When Pb8Ti15MoO40 (space group Cm, #8) is calculated with r2SCANh, the magnetic moment is 0.00 μB/atom.

We ran r2SCAN+rVV10 on Pb3TiO6 (space group Cc) and found that its formation energy is -1.80 eV/atom.

We ran r²SCAN on HfTi2Pb2C2 (space group R-3m) and found that its density is 9.65 g/cm³, its cohesive energy is 5.86 eV/atom and its states at Fermi level is 0.697 per eV per atom.

When the (11-20) surface of SmMgCu (space group P-62m) is calculated with r²SCAN, the surface energy is 1.05 J/m2.

When Sr4In (space group P21/c, #14) is calculated with r²SCAN, the density is 3.23 g/cm³, the energy above competing phases is 23 meV/atom, the cohesive energy is 2.17 eV/atom and the states at Fermi level is 0.51 per eV per atom.

When SrCuAs (space group P63/mmc, #194) is calculated with r²SCAN, the formation energy is -0.94 eV/atom.

When the (101) face of K6SeS2 (space group Immm, #71) is calculated with r²SCAN, the surface energy is 0.20 J/m2.

When the (10-10) face of Cs2PtZn (space group P-3m1, #164) is calculated with r2SCAN+rVV10, the surface energy is 0.26 J/m2.

We ran r²SCAN on PdPt3As5P3 (space group R3, #146) and found that its bulk modulus is 156 GPa.

We ran r2SCAN+rVV10 on Ra2PdHO2 (space group Immm, #71) and found that its density is 8.99 g/cm³, its energy above competing phases is 84 meV/atom, its cohesive energy is 4.35 eV/atom and its states at Fermi level is 0.07 per eV per atom.

When ThCoGe2 (space group Cmcm) is calculated with r²SCAN, the density is 9.82 g/cm³, the energy above competing phases is -10 meV/atom, the cohesive energy is 5.25 eV/atom and the states at Fermi level is 0.53 per eV per atom.

When Bi (space group Fmmm, #69) is calculated with optB86b-vdW, the magnetic moment is 0.00 μB/atom.

When ilmenite-type ZnGeO3 is calculated with G0W0 from r2SCAN (with r2SCAN's spin-orbit coupling added), the calculated excess of the least direct gap over the band gap by G0W0 with spin-orbit coupling is 0.22 eV.

When RbCu3Te2 (space group P-3m1) is calculated with HSE, the calculated band gap is 2.12 eV.

When the (100) face of Pd2SiSe4 (space group I4/m, #87) (slab: large) is calculated with the study of adsorption in HSE06+D4 (starting from r2SCAN's structures), the adsorption energy of CO by HSE06+D4 is -1.52 eV.

When Sr2C3 (space group C2/m, #12) is calculated with r²SCAN, the magnetic moment is 0.00 μB/atom.

When the (01-16) surface of Al3Si2AsS2 (space group P3m1) is calculated with r²SCAN (remark: perhaps lowered by a distortion), the surface energy is 0.78 J/m2.

We ran HSE06 with spin-orbit coupling where it matters, at 300 K on CaBePF (space group P4/nmm) and found that its density-of-states mass of the holes in HSE06 is 2.24 mₑ.

When the (01-12) face of BiSe2 (space group P-3m1, #164) is calculated with r2SCAN+rVV10, the surface energy is 0.20 J/m2.

We ran r2SCAN, against HSE06's band edges on Co on Ni's site in Zn2Ni3O8 (space group C2/m) and found that its defect's donor level, below the conduction-band bottom is 1.30 eV, its defect's deepest level, from the nearer band edge is 1.02 eV, its defect's acceptor level, above the valence-band top is 1.70 eV, its defect's classical barrier to capture is 3.08 eV and its peak energy of the acceptor's emission is 1.18 eV.

We ran HSE06 (on a learned potential's structures, which DFT didn't relax again where its forces were small, with any size correction from that potential's own relaxations, and in HSE06's lattice) on BaFeO2F (space group P3121, #152) (ion: H, by: interstitial, directions: 3) and found that its migration barrier for interstitial H in all three directions, by HSE06 is 0.51 eV.

When LaNiNH2 (space group P4/mmm, #123) is calculated with r²SCAN, the shear modulus is 92 GPa and the Young's modulus is 225 GPa.

In the lab, Sn2(BF4)F3 (P21/c) shows a volume of 16.80 Å³/atom (diffraction). We ran r2SCAN+rVV10 on Sn2(BF4)F3 (space group P3m1, #156) (ISPIN = 1) and found that its volume is 16.8 Å³/atom.

We ran r²SCAN on NaLuPt6Ag2B2 (space group R3m, #160) and found that its magnetic moment is 0.00 μB/atom.